DFT results

At the r²SCAN level, PdV (space group P4/mmm) (remark: without LO-TO splitting) shows a top optical phonon of 239 cm-1.
According to PET-OMat-S (machine-learned potential), L12 Pd₃Pt (-3% biaxial strain in (001), no Poisson relaxation) has a lowest optical phonon at the zone centre (negative if imaginary) of 142.0 cm⁻¹.
According to vdW-DF-C09, In (space group R-3m) has a resistivity times mean free path, ρλ (along c) of 7.343 10⁻¹⁶ Ω m² and an energy relative to the I4/mmm structure of 9.81 meV/atom.
At the PBEsol+SOC level, CoIr₃Nb₂ (space group R-3m) shows a calculated band gap of 0.00 eV.
At the PBEsol level, AgHfTa (space group P4/nmm) shows a resistivity from phonons at 300 K (in the basal plane) of 21.39 μΩ cm, a resistivity from phonons at 300 K (along c) of 39.28 μΩ cm, an electron-phonon coupling constant λ of 0.539 and an electrons' mean free path at 300 K of 4.456 nm.
At the LDA level, Al₅Co (space group Pmmm) shows a density of states within about 0.2 eV of the Fermi level of 0.451 states/eV per atom.
At the HSE06 level, MnO₂S₂Sr₂Zn (space group Cm) shows a largest spin moment on one atom of 4.051 μB.
At the LDA level, AlCNbZr (space group P-3m1) shows a volume of 15.4 Å³/atom.
At the PBEsol level, As₃Be₄Cs (space group P4/mmm) shows a volume of 18.3 Å³/atom.
At the r²SCAN+rVV10 level, Pd₃V (space group Pm-3m) shows a volume of 14.4 Å³/atom. Experimentally, Pd3V (I4/mmm) has a volume of 14.34 Å³/atom (diffraction).
According to HSE06, ZrVCu (space group Imma) (on the lattice of ZrVIr) (remark: doubtful: the cells may be in different spin or electronic states, so their differences needn't come from the stated change) has a density of states within about 0.2 eV of the Fermi level of 0.514 states/eV per atom.
At the MACE-MPA-0 (machine-learned potential) level, A15 AuV₃ (under biaxial strain of -2.4% in the (001) plane) shows an energy relative to the unstrained cell of 11.58 meV/atom and a mean in-plane stress, positive in tension of -6.547 GPa.
At the r²SCAN level, P₂Sc₃Se₂ (space group C2/m) shows a density of 3.802 g/cm³, a mean distance to the nearest neighbour of 2.659 Å, a lattice constant a of 12.53 Å, a lattice constant b of 3.765 Å, a lattice constant c of 6.662 Å and a β of the conventional cell of 99.65 °.
According to HSE06, CuNiO2 (space group C2/m) (+1% biaxial strain in the (001) plane, other dimensions held) (remark: doubtful) has a net moment of 0.25 μB/atom.
According to PBEsol+DMFT, Ru (space group Pm-3n) has a largest lasting moment of a d shell in the paramagnet of 0.216 μB, a largest instantaneous moment of a d shell of 1.611 μB and a mass enhancement of the quasiparticles of 1.293.
At the PET-OMAD-S (machine-learned potential) level, ordered In₀.₂₅Ga₀.₅Al₀.₂₅P (space group I-4) shows a bulk modulus of 76 GPa.
According to r²SCAN, AgF₄P (space group P4/mmm) has an energy of formation of -1.38 eV/atom.
At the r²SCAN level, Ni6TaSb (space group Cmmm) (on the lattice of Ni6BiSb) shows a density of states within about 0.2 eV of the Fermi level of 0.579 states/eV per atom.
According to PBEsol, Fr2Li3Cl5 (space group C2/m) has a bulk modulus of 19 GPa.
According to LDA, Rh₄V (space group I4/m) has a calculated band gap of 0.00 eV.
According to PBEsol, AgO₆Sb₃ (space group P2/m) has a density of 6.343 g/cm³, a mean distance to the nearest neighbour of 2.081 Å, a lattice constant b of 5.216 Å, a lattice constant c of 6.938 Å, a β of the conventional cell of 90.56 ° and a mean distance from the Sb site to its first shell of neighbours of 2.296 Å.
At the PET-OMat-S (machine-learned potential) level, Mg₃PbSSe₂Te (space group Cm) shows an energy of formation of -0.95 eV/atom.
At the HSE06 level, As₂BiY₃ (space group P-3m1) (under biaxial strain of +0.8% in the (0001) plane) shows a density of states within about 0.2 eV of the Fermi level of 0.127 states/eV per atom, an energy relative to the unstrained cell of 1.172 meV/atom and a mean in-plane stress, positive in tension of 0.935 GPa.
According to RS-DDH, Cd₆O₈Zr (space group Fm-3m) has a calculated band gap of 1.89 eV.